First-principles data

| Formula | Symmetry | Case | Method | Remark | Result | lab value |
|---|---|---|---|---|---|---|
| alumina (Al2O3) | R3m | - | GGA-PBEsol | - | static dielectric constant ε0 12.6 | Al2O3 (alumina): static permittivity 9.4 (polycrystal) |
| Mn5FeSn2 | Amm2 | under uniaxial strain of +2% in the [010] direction | GGA-PBE | - | electronic DOS in a window of about ±0.2 eV centered on the Fermi energy 0.807 states/eV per atom; electron spin polarization in an energy window around EF 3.66 %; highest spin moment of any atom 1.876 Bohr magnetons | - |
| tetragonal barium carbide | - | - | GGA-PBE | without LO-TO splitting | highest Γ-point phonon frequency 1845 1/cm | highest zone-centre phonon 1832 cm⁻¹ (powder) |
| Nb6Co11B5 | C2/m | - | GGA-PBE | - | magnetic moment 0.35 μ_B/atom | - |